Computed values

- monoclinic SrPuH<sub>2</sub>Cl<sub>8</sub> in C2/m: r2SCAN+rVV10 net spin moment 0.3 μ_B/atom
- (NH3OH)2SiF6·2H2O in C2/c: r2SCAN+rVV10 V/N 8 Å³/atom [experiment: volume = 8.07 Å³/atom (diffraction)]
- triclinic C<sub>13</sub>H<sub>13</sub>NOSe in P-1: r2SCAN+rVV10 calculated band gap E<sub>g</sub> 2.6 eV
- hexagonal SrFe<sub>3</sub>Si<sub>2</sub> in P6<sub>3</sub>/mmc: r²SCAN optical dielectric constant (real part, 633 nm) -3.6, imaginary part of the relative permittivity at 633 nm 11
- CeMgNi4 in F-43m: r²SCAN L* (CIELAB colour) 82, a* coordinate in CIELAB color space -3, colour coordinate b* 8, CIELAB chroma C* 9
- monoclinic SrNi<sub>4</sub>P<sub>6</sub> in C2/c: r²SCAN Bader partial charge averaged over Sr sites 1.38 e, Bader partial charge averaged over Ni sites 0.05 e, Bader partial charge averaged over P sites -0.27 e
- tetragonal Cs<sub>2</sub>RhBr<sub>5</sub> in I4mm: r2SCAN+rVV10 energy above hull (E<sub>hull</sub>) 105 meV per atom, energy of cohesion 3.10 eV per atom, ρ 4.36 g/cm³
- RbK3(SeO4)2 in P-3m1, no. 164: r²SCAN energy above hull (E<sub>hull</sub>) 40 meV per atom, energy of cohesion 3.73 eV per atom, ρ 3.11 g/cm³
- cubic Cs<sub>2</sub>ScInI<sub>6</sub> in Fm-3m: r2SCAN+rVV10 mean Bader atomic volume of cesium 45.5 Å3, mean Bader atomic volume of scandium 11.3 Å3, mean Bader atomic volume of indium 26.9 Å3, mean Bader atomic volume of iodine 53.6 Å3
- trigonal Ce<sub>2</sub>PH<sub>2</sub>I in P-3m1: HSE calculated minimum direct band gap 1.74 eV
- orthorhombic ZrZnGe in Pnma: r²SCAN nearest-neighbour Zn–Ge distance 2.50 Å, nearest-neighbour Zr–Ge distance 2.82 Å
- tetragonal Ta<sub>2</sub>Mo in P4/mmm: r²SCAN absorption cross section per unit volume of a small sphere in water from 400 to 700 nm 13 μm²/μm³, absorption cross section per unit volume of a small sphere in water from 700 to 1350 nm 4.7 μm²/μm³